Formula	Symmetry	System	Method	Remark	Result	experiment
PbCaSb₄O₁₂	P3̄1m, no. 162	-	SevenNet-l3i5 (machine-learned potential)	-	cell volume per atom 15 Å3/atom	-
InAuO	Cmme	-2% biaxial strain in the (100) plane	DFT-PBEsol	-	d_max from Au to its first coordination shell 2.011 Å; lattice strain Δd/d0 of the (100) planes 2.711 %	-
Mn2AlB	Pmn21	-	MACE-MPA-0 (machine-learned potential)	without LO-TO splitting	highest optical phonon frequency at Γ 596 1/cm	-
α-gallium arsenate	P3₁21, no. 152	-	SevenNet-l3i5 (machine-learned potential)	-	ΔHf -1.5 eV atom⁻¹	formation enthalpy -1.739 eV/atom (298 K)
Na2Zn2CS	P4mm	-	SevenNet-l3i5 (machine-learned potential)	-	cell volume per atom 18 Å3/atom	-
In₃Al₃PAs₅	Cm, no. 8	ε_[001] = -4.5%, uniaxial	DFT (LDA)	-	directionally averaged hole effective mass (harmonic mean) 0.119 m_0	-
δ′-niobium nitride	-	ε_[0001] = +1%, uniaxial	optB88-vdW	-	cell volume per atom 11 Å3/atom	unstrained NbN (P63/mmc): volume 10.55 Å³/atom (diffraction)
1T-PtSe2	P-3m1	-1% uniaxial strain along [0001]	DFT (LDA)	-	average DOS within approximately ±0.2 eV of the Fermi level 0.247 states/eV per atom; average Fermi velocity 5.034 10⁵ m/s; total energy per atom referenced to zero strain 0.419 meV per atom; uniaxial stress σ (positive in tension) -0.574 GPa	-
ZnCd3O4	P-43m	+0.5% biaxial strain in the (111) plane	DFT-PBE	-	total energy per atom referenced to zero strain 0.296 meV per atom	-
Zn₄S₃Se	P3m1, no. 156	-	DFT-PBE	-	calculated band gap 1.7 eV	-
HgCd₂Zn₂S₅	R3m, no. 160	(0001)-plane biaxial strain: +3%	DFT-PBEsol	-	effective mass of electrons 0.09 m_0	-
Sn₃ZnS₄	P3m1, no. 156	-	DFT-r2SCAN	-	ΔHf -0.5 eV atom⁻¹	-